DFT results

compound  symmetry  system  functional  remark  result  experimental value
MoWV2Ta2  P4mm  -  vdW-DF3-opt2  -  theoretical electronic band gap 0.0 eV  -
ZnAg2GeTe4  I-4  strained +1.2% in shear between [100] and [001]  MS1  -  theoretical smallest valence-to-conduction band gap at the same k-point 0.185 eV  -
cubic boron arsenide  F-43m  +1.6% uniaxial deformation along [110], cell otherwise fixed  DFT-r2SCAN  without LO-TO splitting  top zone-centre optical mode 696 cm⁻¹  unstrained BAs (zinc blende, F-43m): highest zone-centre phonon 698 cm⁻¹ (single crystal, 294 K, Raman spectroscopy)
V3O4  I4/mmm  -  N12  doubtful  theoretical electronic band gap 0.0 eV  -
WNb2CN2  Amm2  strained +4.5% in shear between [010] and [001]  optB88-vdW  -  electronic density of states near the Fermi level (within about 0.2 eV) 0.171 states/eV per atom; strain energy per atom 13.15 meV atom⁻¹; shear stress 8.763 GPa  -
K4H2SeSI2  Pm  -  DFT-PBEsol  -  electron band mass 0.34 m_e  -
BN (boron nitride)  F-43m  strained +2.25% in shear between [110] and [001]  non-SCC DFTB (tight binding)  -  softest optical mode frequency at q = 0 (negative if unstable) 820.9 cm⁻¹  -
ZnZr4Hf  P4/mmm  -  optB88-vdW  -  electronic density of states near the Fermi level (within about 0.2 eV) 1.330 states/eV per atom  -
RuTiK2O6  Amm2  -  DFT-r2SCAN  -  electronic density of states near the Fermi level (within about 0.2 eV) 0.235 states/eV per atom  -
ZrSc2Al  P4/mmm  -  PET-MAD-S 1.6 (machine-learned potential)  -  softest optical mode frequency at q = 0 (negative if unstable) 151.1 cm⁻¹  -
ordered W0.5Mo0.5O3  R3m  pressurized to 4 GPa  DFT-PBEsol  doubtful: two programs disagree under PBEsol  theoretical smallest valence-to-conduction band gap at the same k-point 1.742 eV  -
Mo2Ti2CN  Imm2  -  DFT-r2SCAN  -  atomic volume 12 Å3/atom  -
GaBNSb  P3m1  under biaxial strain of +1.2% in the (0001) plane  DFT-r2SCAN  -  electronic density of states near the Fermi level (within about 0.2 eV) 0.116 states/eV per atom; bulk resistivity × MFP, directional mean 42.33 10⁻¹⁶ Ω m²; in-plane ρ0 × λ (⊥ c) 33.83 10⁻¹⁶ Ω m²; strain energy per atom 3.801 meV atom⁻¹; mean biaxial stress (tension positive) 3.246 GPa  -
ordered In0.2Ga0.8P  R3m  under uniaxial strain of +2% in the [0001] direction  GFN1-xTB (tight binding)  -  atomic volume 23 Å3/atom  -
TeO2 (tellurium dioxide)  Fdd2  under uniaxial strain of +1% in the [010] direction  SOGGA  doubtful: it relaxed to a cell whose proportions differ from the given one's by over 8%  strain energy per atom 0.463 meV atom⁻¹; applied uniaxial stress (σ > 0 for tension) 1.033 GPa  -
IrNiCuAl3  P4mm  -  DFT-r2SCAN  -  electronic density of states near the Fermi level (within about 0.4 eV) 0.243 states/eV per atom; largest normal-mode wavenumber at the simulation cell's Brillouin-zone center 413.1 cm⁻¹  -
MgPt2In  I4/mmm  -  DFT-r2SCAN  -  atomic volume 16 Å3/atom  -
Ge3Si11  I-4m2  -  PET-OMat-S (machine-learned potential)  -  bulk elastic modulus 81 GPa  -
InLaOSe2  Aem2  -  DFT-r2SCAN  -  E_form -2.1 eV atom⁻¹  -
1T-tin diselenide  P-3m1  (0001) plane strained biaxially by +3%, remaining dimensions unchanged  evGW0@r2SCAN  -  theoretical electronic band gap 1.3 eV  unstrained SnSe2 (P-3m1): band gap 1.03 eV
Ba2In3Sn  Cm  on the lattice of Sr2In3Sn  DFT-HSE06  -  theoretical electronic band gap 0.0 eV  -
M'-YTaO4  P2/c  -  DFT-PBEsol  -  atomic volume 12 Å3/atom  volume 12.25 Å³/atom (diffraction)
Au3Hf2Mg  P4/mmm  -  N12  -  softest optical mode frequency at q = 0 (negative if unstable) 59.68 cm⁻¹  -
PtZrVS6  P3m1  -  HSE06+D3(BJ)  -  total magnetic moment per atom 0.1 μB/atom  -